First-principles data

Ca$_2$TiSiO$_6$ (P4/mmm, tetragonal), -0.75% axial strain in the [001] direction; rigid-ion Morse (force field); E$_{strained}$ − E$_{unstrained}$ 0.354 meV per atom; uniaxial stress σ (positive in tension) -1.452 GPa
PbHgSSe (Pmm2), at 3 GPa; GGA-PBEsol; near-Fermi-level density of states (DOS, window half-width ≈ 0.2 eV) 0.222 states/eV per atom; ⟨v$_F$⟩ 7.714 10⁵ m/s
CuGaW$_2$O$_8$ (P2, monoclinic); PBE+U; theoretical E$_g$ 0.9 eV
HfNbC$_2$ (Imma, orthorhombic); GGA-PBE; near-Fermi-level density of states (DOS, window half-width ≈ 0.4 eV) 0.300 states/eV per atom; ΔE vs. R$\bar{3}$m order 8.451 meV per atom
GeSi$_2$ (P3m1, trigonal); GGA-PBEsol; theoretical E$_g$ 0.4 eV
FeNi$_7$ (Fm$\bar{3}$m, cubic); GGA-PBE; near-Fermi-level density of states (DOS, window half-width ≈ 0.2 eV) 1.234 states/eV per atom; spin polarization near the Fermi level -75.95 %; largest local spin magnetic moment μ$_{spin}$ 2.886 μ_B
WSnC$_2$ (P3m1, trigonal); SCAN; near-Fermi-level density of states (DOS, window half-width ≈ 0.2 eV) 0.238 states/eV per atom; ⟨v$_F$⟩ 5.541 10⁵ m/s
ordered ZrS$_{1.5}$Se$_{0.5}$ (P$\bar{3}$m1, trigonal); GFN1-xTB (tight binding) (remark: doubtful: it relaxed to a cell whose proportions differ from the given one's by over 8%); elastic stiffness c33 70.05 GPa; elastic stiffness c44 2.41 GPa
TiV$_2$NbO$_8$ (Pmmm, orthorhombic), -0.8% axial strain in the [100] direction; LDA; near-Fermi-level density of states (DOS, window half-width ≈ 0.4 eV) 0.513 states/eV per atom; spin polarization near the Fermi level 67.63 %; largest local spin magnetic moment μ$_{spin}$ 1.178 μ_B
manganese (Im$\bar{3}$m, cubic); MEAM (force field) (remark: not the ground state); volume per atom 12 A^3/atom; vs lab value: Mn (I-43m): volume 12.21 Å³/atom (298 K, diffraction)
ZrPtS$_2$Se$_2$, 2D form, uniaxially strained in-plane by +3%, normal to a shortest lattice vector, remaining dimensions unchanged; GGA-PBE (remark: doubtful); E$_{vac}$ − E$_{VBM}$ 5.4 eV
RuNiAl$_2$ (P4/mmm, tetragonal), +1% equibiaxial strain in (110); GGA-PBE; near-Fermi-level density of states (DOS, window half-width ≈ 0.2 eV) 0.353 states/eV per atom; ⟨v$_F$⟩ 5.283 10⁵ m/s
Er2Co3Ga9 (Cmcm); GGA-PBE; ΔH$_f$ -0.5 eV per atom
TiMoS$_4$ (Pm, monoclinic); GFN1-xTB (tight binding); near-Fermi-level density of states (DOS, window half-width ≈ 0.2 eV) 0.621 states/eV per atom; modulus of rigidity (Hill average) 18.31 GPa; polycrystalline Young's modulus (Hill) 48.96 GPa; VRH Poisson's ratio 0.337
cadmium aluminate (R3m, rhombohedral); MACE-MPA-0 (machine-learned potential); lowest optical phonon frequency at Γ (imaginary shown as negative) 90.07 cm^-1
dhcp Al (P63/mmc); EAM (force field) (remark: without LO-TO splitting); highest Γ-point phonon frequency 303 cm^-1